DFT results

Li<sub>4</sub>RuIrO<sub>6</sub> [#5], +2.4% (010) biaxial strain | PBE | a-axis length 5.237 Å | length of lattice vector b 8.718 Å | lattice parameter c 5.304 Å | mass per unit volume 6.057 g/cc | ⟨d<sub>NN</sub>⟩ 2.059 Å | minimum distance from O to its nearest neighbors 2.018 Å
HgTiNSb [P3m1] | PBEsol (remark: doubtful) | N(E) within ~0.2 eV of E<sub>F</sub> 0.145 states/eV per atom
GaP | GFN1-xTB (tight binding) | volume 22.5 Å³ per atom; vs experiment: volume 20.24 Å³/atom (diffraction)
CsPbBrCl<sub>2</sub> [#123], +0.75% uniaxial strain parallel to [001] | PBEsol | directionally averaged hole effective mass (harmonic mean) 0.165 m0 | E<sub>strained</sub> − E<sub>unstrained</sub> 0.284 meV per atom | uniaxial tensile stress (negative in compression) 0.380 GPa
Ga<sub>2</sub>Al<sub>2</sub>GeO<sub>8</sub> [#12], fixed Ga<sub>2</sub>Al<sub>2</sub>SiO<sub>8</sub> cell | r2SCAN (remark: without LO-TO splitting) | highest Γ-point phonon frequency 935 cm⁻¹
PbCdSTe [#25] | PET-OMAD-S (machine-learned potential) | ΔH<sub>f</sub> -0.35 eV per atom
CoCuSnBi [#156] | PET-OMat-S (machine-learned potential) | elastic modulus C<sub>44</sub> 45.45 GPa | Hill-averaged Poisson ratio 0.312 | longitudinal sound speed in the polycrystalline material 3.622 km s⁻¹ | polycrystalline transverse sound velocity 1.894 km s⁻¹ | elastic Debye temperature θ<sub>D</sub> 235.6 K
Ru2FeTa [Fm-3m] | PET-OMat-S (machine-learned potential) | volume 14.7 Å³ per atom